In2PSb [P3m1], (11-20) surface, 6.6 Å film
functional: DFT-PBE
electron affinity χ: 4.3 eV

ZrTiO$_4$ (zirconium titanium oxide) [Pmn2$_1$], (100) facet, 7.8 Å thin film
functional: DFT-HSE06
electron affinity χ: 2.9 eV

BiSeI [Pnma], (010) surface, 8.4 Å film
functional: DFT-PBE
electron affinity χ: 3.8 eV
experiment: BiSeI (Pnma): electron affinity 4.1 eV (film, UPS ionisation energy minus the measured optical gap)

K2PtC2 [P-3m1], (11-20) surface, 12.7 Å film
functional: DFT-PBEsol
electron affinity χ: 2.3 eV

Hg2 I1 O1 [C2/c], isolated sheet, 1L
functional: PBE+D3(BJ)
remark: doubtful: the cell's symmetry or starting geometry may have kept it from a lower structure
electron affinity χ: 4.2 eV

Mo1 S1 Se2 Te1 W1, isolated sheet
functional: HSE06@PBE
remark: doubtful
electron affinity χ: 3.7 eV

InGa2P3 [Imm2], (010) surface, 17.7 Å film
functional: HSE06@PBE
electron affinity χ: 4.2 eV

Ge1 O4 Si1(001) surface [P2/c], 7.0 Å thin film
functional: HSE06@PBE
electron affinity χ: 3.7 eV

Mg2 S3 Se1 Zn2(11$\bar{2}$0) surface [P3m1], 9.8 Å thin film
functional: PBE0@PBE
electron affinity χ: 2.7 eV

Al1 Ga2 P2 Sb1, slab cut parallel to the (11$\bar{2}$0) plane, about 8 Å thick, orientation given in the ordered crystal's axes, with bismuth in place of the outermost antimony
functional: TPSS
electron affinity χ: 3.9 eV

In$_2$GaP$_3$ (indium gallium phosphide) [I$\bar{4}$m2], (100) facet, 10.1 Å thin film
functional: HSE06@PBE
electron affinity χ: 4.0 eV

corundum-type In2O3 [R-3c], (0001) surface, 7.4 Å film
functional: DFT-PBE
electron affinity χ: 5.1 eV
experiment: In2O3 (Ia-3): electron affinity 4.5 eV

Hf1 S5 Se3 Sn3, isolated sheet
functional: HSE06@PBE
electron affinity χ: 5.5 eV

beta-Ga$_2$O$_3$(100) surface, 6.0 Å thin film
functional: revPBE
electron affinity χ: 4.5 eV
experiment: electron affinity 4 eV (single crystal, (100) face, photoemission spectroscopy)

SiSn [P63mc], (10-10) surface, 7.3 Å film, hydrogen-capped
functional: HSE06@PBE
electron affinity χ: 3.4 eV

Sc3AlN4 [C2/m], (010) surface, 6.2 Å film
functional: DFT-PBEsol
remark: doubtful: the cells may differ in a second way, such as a distortion that only some of them made, so their differences needn't come from the stated change
electron affinity χ: 2.6 eV

beta-Ga$_2$Se$_3$(010) surface [Cc], 11.7 Å thin film
functional: PBE+D3(BJ)
electron affinity χ: 4.0 eV

MgZnO2 [P3m1], (11-20) surface, 9.9 Å film
functional: DFT-PBE
electron affinity χ: 3.7 eV

ZnSnO$_3$ (zinc tin oxide), slab cut parallel to the (001) plane, with a thickness of about 12 Å
functional: DFT-PBEsol
electron affinity χ: 6.1 eV

B2NP [P3m1], (11-20) surface, 8.7 Å film
functional: DFT-PBE
electron affinity χ: 3.9 eV

AlN (aluminum nitride) [F$\bar{4}$3m], (110) facet, 7.8 Å thin film
functional: SCAN
electron affinity χ: 3.0 eV
experiment: AlN (wurtzite, P63mc): electron affinity 1.9 eV (298 K)

TiO$_2$ (titanium oxide), slab cut parallel to the (100) plane, ≈12 Å thick, O → S substitution at the outermost O sites
functional: PW91
electron affinity χ: 5.5 eV

Hf2 S2 Se4 Zr1 [Cm], isolated sheet, 1L
functional: rVV10
electron affinity χ: 5.1 eV

cubic GaSb(110) surface, 4.3 Å thin film
functional: DFT (LDA)
electron affinity χ: 4.1 eV
experiment: electron affinity 4.06 eV (single crystal, (110) face, photoelectric threshold minus gap)